Simulation summary

Cu4TiS4 [I-42m] was studied in PBE+rVV10L, where its atomic volume equals 17.3 Å³/atom.
WMoSe2Te2 [P3m1] was studied in rev-vdW-DF2, where its atomic volume equals 22.8 Å³/atom.
tetragonal ordered Mg2Si0.5Ge0.5 [P4/mmm] ((1,1) superlattice) was studied in MS2, where its atomic volume equals 21.3 Å³/atom.
Within PW91, AlGaAs2 [P3m1] (2 + 2 superlattice) is found to have an atomic volume of 23.7 Å³/atom.
α-titanium [P63/mmc] was studied in TPSS, where its direction-averaged Drude plasma frequency equals 3.958 eV, its Drude ħω_p (ab-plane component) equals 3.884 eV, its intraband plasma frequency ωp (E ∥ c) equals 4.103 eV, its bulk resistivity × MFP, directional mean equals 11.44 10⁻¹⁶ Ω m², its bulk resistivity × MFP, basal plane equals 12.70 10⁻¹⁶ Ω m² and its ρλ figure of merit for c-axis transport equals 9.546 10⁻¹⁶ Ω m². When it is measured, the plasma energy is 2.52 eV (Drude fit by eye to infrared optical constants).
trigonal NaBiTeSe [P3m1] ((1,1) superlattice) was studied in DFT-HSE06, where its theoretical E_gap equals 1.64 eV.
Within DFT-r2SCAN, trigonal Ti2MoWSe2S2 [P3m1] ((1,1) superlattice) is found to have a theoretical E_gap of 0.00 eV.
An ultrathin sheet of ordered In0.5Ga0.5Te was studied in PBE+D3(BJ), where its unit-cell parameter a equals 4.181 Å, its mean nearest-neighbor separation equals 2.692 Å and its geometric thickness (center to center of the outermost atoms) equals 5.323 Å.
trigonal Sc2AlGaN4 [P3m1] ((1,1) superlattice) was studied in DFT-PBEsol, where its ρ equals 4.021 g cm⁻³, its mean nearest-neighbor separation equals 1.962 Å, its unit-cell parameter a equals 3.342 Å, its lattice parameter c equals 10.36 Å, its mean bond length at the Al site for 4-fold coordination equals 1.961 Å and its mean bond length at the Ga site for 4-fold coordination equals 1.990 Å.
Within DFT-PBEsol, monoclinic HfTiSiGe [Pm] is found to have an atomic volume of 16.2 Å³/atom.
Within MACE-MPA-0 (machine-learned potential), Cu2ScGaO4 [P-6m2] (2 + 2 superlattice) is found to have a bulk modulus K of 131 GPa.
monoclinic CoPdNi2Ge2Si2 [Pm] ((2,2) superlattice) was studied in DFT-PBEsol, where its electronic DOS in a window of about ±0.4 eV centered on the Fermi energy equals 0.305 states/eV per atom.
TaNbO4F2 [P4/mmm] (1 + 1 superlattice) was studied in B3LYP, where its theoretical E_gap equals 2.95 eV.
An ultrathin sheet of boron antimonide (BSb) was studied in rev-vdW-DF2, where its unit-cell parameter a equals 3.721 Å, its mean nearest-neighbor separation equals 2.148 Å and its geometric thickness (center to center of the outermost atoms) equals 0.000 Å.
Within DFT (LDA), rhombohedral IrCu3 [R-3m] (remark: doubtful: it includes the strain energy of another functional's geometry) is found to have an enthalpy of formation of 0.12 eV atom⁻¹.
LaTeBr [Pnma] was studied in MACE-MPA-0 (machine-learned potential), where its atomic volume equals 30.6 Å³/atom.
Within DFT-PBE, rhombohedral ordered In0.5Al0.5As [R3m] is found to have an effective mass of electrons of 0.03 m0.
An ultrathin sheet of WSSe (untwisted bilayer, S facing a hollow of the other layer) was studied in rSCAN (remark: doubtful), where its valence band maximum below the vacuum level equals 4.47 eV.
Within DFT-PBEsol, LiMg [P-3m1] (2 + 2 superlattice) (remark: doubtful) is found to have an atomic volume of 21.3 Å³/atom.
trigonal TiSnSe4 [P3m1] was studied in WC, where its theoretical E_gap equals 0.00 eV.
An ultrathin sheet of ScBiSe2Te (180°-twisted bilayer, Te-on-Bi stacking) was studied in PBE+D3(BJ), where its unit-cell parameter a equals 4.036 Å, its mean nearest-neighbor separation equals 2.829 Å, its geometric thickness (center to center of the outermost atoms) equals 16.67 Å and its vertical separation of the two layer centers equals 9.815 Å.
cubic CoTa2 [Fm-3m] was studied in DFT-PBEsol, where its atomic volume equals 16.8 Å³/atom. As measured, CoTa2 (I4/mcm) has a volume of 15.49 Å³/atom (diffraction).
cubic perovskite barium titanate was studied in DFT-r2SCAN, where its effective mass of electrons equals 0.64 m0. As measured, BaTiO3 (phase not stated) has an electron mass of 10 m_e (smallest effective mass, slightly oxygen-deficient).
Na2TaNbO6 [Pmm2] (1 + 1 superlattice) was studied in DFT-PBEsol, where its atomic volume equals 12.3 Å³/atom.
WCrN2 [P63/mmc] was studied in MACE-MPA-0 (machine-learned potential), where its enthalpy of formation equals -0.38 eV atom⁻¹.
An ultrathin sheet of platinum diselenide (PtSe2) was studied in r²SCAN+rVV10, where its enthalpy of formation equals -0.36 eV atom⁻¹.
AuSn2Sb2 [Aea2] (1 + 1 superlattice) was studied in PET-OMAD-S (machine-learned potential), where its atomic volume equals 25.4 Å³/atom.
La6LuSc [Pmm2] (2 + 2 superlattice) was studied in DFT-r2SCAN, where its atomic volume equals 35.0 Å³/atom.
Within DFT-PBEsol, tetragonal La4BiSbO4 [P4/mmm] ((1,1) superlattice) is found to have an atomic volume of 22.6 Å³/atom.
Within DFT-PBE, orthorhombic Mo4NiPtAg2 [Pmm2] ((2,2) superlattice) is found to have a ρ of 11.53 g cm⁻³, a mean nearest-neighbor separation of 2.700 Å, a unit-cell parameter a of 2.718 Å, a b-axis length of 4.509 Å, a lattice parameter c of 20.06 Å and a mean bond length at the Pt site for 12-fold coordination of 2.814 Å.
orthorhombic NbSiCSn [Pmn21] was studied in MACE-MPA-0 (machine-learned potential) (remark: doubtful: it relaxed to a cell whose proportions differ from the given one's by over 8%), where its enthalpy of formation equals 0.12 eV atom⁻¹.
Within DFT-HSE06, a sheet of ZrS2 (two layers, turned 180°, S over S) is found to have a theoretical minimum direct energy gap of 2.489 eV.